Task: estimate the PBEsol+D3(BJ) result for rhombohedral perovskite lanthanum aluminate.
Answer: computed minimum direct energy gap 3.848 eV
As measured, LaAlO3 (R-3c) has a band gap of 5.6 eV (single crystal, optical measurement).

Task: estimate the PBEsol result for GaB2As3 (P3m1) (remark: doubtful: the gap is so narrow that the bands may be crossed or inverted).
Answer: computed minimum direct energy gap 0.496 eV

Q: What does PBEsol+D3 give for Al4AsSb3 (I-42m) (on the lattice of Ga4AsSb3)?
A: The computed minimum direct energy gap is 1.044 eV.

Task: estimate the WC result for Zr3N4 (zirconium(IV) nitride) (R-3m).
Answer: computed minimum direct energy gap 1.137 eV
Experimentally, Zr3N4 (cubic (c-Zr3N4), I-43d) has a band gap of 1.6 eV.

Q: What does HSE06 give for Cd4Zn3S6Se (R3m) (+1% biaxial strain in the (0001) plane, other dimensions held)?
A: The computed minimum direct energy gap is 1.699 eV, the E_strained − E_unstrained is 2.008 meV atom⁻¹ and the ⟨σ∥⟩ (tension positive) is 1.339 GPa.

Q: What does HSE06 give for Mg2CdSe2Te (Cmc21) (-3% uniaxial strain along [100], other dimensions held)?
A: The computed minimum direct energy gap is 2.785 eV.

Q: What does r²SCAN give for Ag2VPO6 (C2/m)?
A: The computed minimum direct energy gap is 2.074 eV.

Q: What does HSE06 give for Al4NPSbAs (I-4)?
A: The computed minimum direct energy gap is 1.801 eV and the direction-averaged hole mass mh (harmonic mean) is 0.748 m0.

Task: estimate the HSE12s result for SnGeSi (Imm2).
Answer: computed minimum direct energy gap 0.566 eV

Q: What does B3LYP give for Ta4Rh4Ga2BiSb (I-4)?
A: The computed minimum direct energy gap is 1.685 eV, the isotropic shear modulus μ (Hill approximation) is 67.00 GPa, the polycrystalline Young's modulus (Hill) is 176.8 GPa, the c11 is 236.5 GPa, the c12 is 128.8 GPa and the c13 is 126.7 GPa.

Task: estimate the HSE06 result for AlB3P4 (Cm) (+1.6% biaxial strain in the (010) plane, other dimensions held).
Answer: computed minimum direct energy gap 1.546 eV

Task: estimate the HSEsol result for NaH2N (P-421m).
Answer: computed minimum direct energy gap 4.043 eV